Computed values

- cation-ordered rock-salt NbLi3O4, point defect Pb_Li, 1 in 12: HSE06 calculated widest gap near the Fermi level 2.821 eV, calculated gap between filled and empty levels 0.966 eV, net spin moment of the cell 1 μB, largest spin moment on one atom 0.502 μB
- trigonal Al2Pt2LaMg (11-20) surface in P-3m1, 8.8 Å film: GGA-PBEsol surface energy 1.33 J/m2
- tetragonal Hf5Te4 in I4/m, point defect Se_Te, 1 in 12: HSE06 density of states within about 0.4 eV of the Fermi level 0.468 states/eV per atom
- orthorhombic Cu2PbBaTe4 in Imma: MACE-MPA-0 (machine-learned potential) (remark: doubtful: the cell and its end members may not have kept one structure) energy of mixing from BaCuTe2 and PbCuTe2 in the P4/nmm structure -7.118 meV/atom
- tetragonal Al2InZn2 in I4/mmm: HSE06 calculated band gap 0.00 eV
- tetragonal Sn2Rh2Sr (100) surface in I4/mmm, 4.4 Å film: HISS work function 4.05 eV
- tetragonal MoTaO4 in I41md: LDA (remark: doubtful: it includes the strain energy of another functional's geometry) formation energy -2.70 eV/atom
- double perovskite InSr2SbO6, point defect Y_Sr, 25% Y: HSE06 calculated widest gap near the Fermi level 3.116 eV, calculated gap between filled and empty levels 0.000 eV; vs experiment: InSr2SbO6 (P21/c): optical gap = 4.0 eV (roughly, leaving aside a weak absorption at lower energies, at room temperature, by diffuse reflectance, on a powder)
- In2Ga3Al3As8 in R3m: GGA-PBEsol formation energy -0.31 eV/atom
- TiCoPtAl in R3m, neutral Pt-on-Co antisite, 32-atom cell, from the pure elements: r2SCAN-L (remark: doubtful: it includes the strain energy of another functional's geometry) formation energy -0.02 eV
- rhombohedral Ga4IrRu2Sr in R-3m, neutral point defect V_Ir, 32-atom cell: GGA-PBEsol density of states within about 0.4 eV of the Fermi level 0.538 states/eV per atom
- HfZrPdS6 in P1: MS1 (remark: doubtful: it includes the strain energy of another functional's geometry) formation energy -1.06 eV/atom
- monoclinic TiZr2HfS8 in P2, nanosheet, 1 layer: r2SCAN+D3(BJ) electron affinity 5.50 eV
- tetragonal Mo5W2Ta in I4/mmm, neutral point defect Mo_W, 32-atom cell, from the pure elements: r²SCAN formation energy 0.03 eV
- HfTeSe4, point defect Y_Hf in a sheet, 16.7% Y: r2SCAN+D3(BJ) (remark: doubtful) work function 6.06 eV
- monoclinic InAu2Ni2 in C2/c, point defect Sn_In, 1 in 6: vdW-DF2 (remark: doubtful: it includes the strain energy of another functional's geometry) substitution energy 0.16 eV